hexagonal ordered Ge0.75Si0.25(10-10) (P63mc, hexagonal), 6.9 Å slab, dangling bonds saturated with H | HSE06 | electron affinity: 3.20 eV
Sc2O3 (R-3c), (0001) surface, 4.7 Å film | PBE | electron affinity: 1.04 eV
hexagonal germanium dioxide(0001), 7.6 Å thin film | revTPSS | electron affinity: 5.23 eV
rhombohedral GaTaC2(11-20) (R3m, rhombohedral), 3.4 Å thin film | PBE | electron affinity: 3.39 eV
rhombohedral ordered InP0.6As0.4(11-20) (R3m, rhombohedral), 6.3 Å thin film | PBEsol+D3(BJ) | electron affinity: 4.56 eV
orthorhombic BiIr2NbS8 (Pmn21, orthorhombic), two-dimensional (2D) nanosheet, 1L | PBE+D3(BJ) (remark: doubtful) | electron affinity: 5.59 eV
In2Te5 (I4/m), (100) surface, 8.0 Å film | PBEsol | electron affinity: 4.14 eV
rhombohedral PbCdSeTe(11-20) (R3m, rhombohedral), 8.5 Å thin film | PBEsol | electron affinity: 3.97 eV
trigonal ordered Cd0.5Zn0.5O(11-20) (P3m1, trigonal), 6.8 Å thin film | LDA | electron affinity: 5.01 eV
delafossite AgInO2 (R-3m), (11-20) surface, 8.2 Å film | HSEsol | electron affinity: 4.13 eV
tungstenite (tungsten disulfide) (P63/mmc, hexagonal), two-dimensional (2D) nanosheet, 4L | rev-vdW-DF2 | electron affinity: 4.26 eV [measured: WS2 (R3m): electron affinity = 3.62 eV (film, 1 layer, inverse photoemission with UPS)]
trigonal SnSi2Ge3(11-20) (P3m1, trigonal), 6.1 Å slab, dangling bonds saturated with H | PBEsol | electron affinity: 3.28 eV
orthorhombic ordered Sc0.5Al0.5N(010) (Pna21, orthorhombic), 13.7 Å thin film | BLYP | electron affinity: 1.83 eV
monoclinic Y2ScInN4(010) (C2/m, monoclinic), 8.4 Å thin film | HSE03 | electron affinity: 2.67 eV
monoclinic GeSiN2O(001) (P21, monoclinic), 9.6 Å thin film | PBEsol | electron affinity: 3.84 eV
MgZn3S3Se (Cm), (010) surface, 3.9 Å film | PBE+D3 | electron affinity: 2.81 eV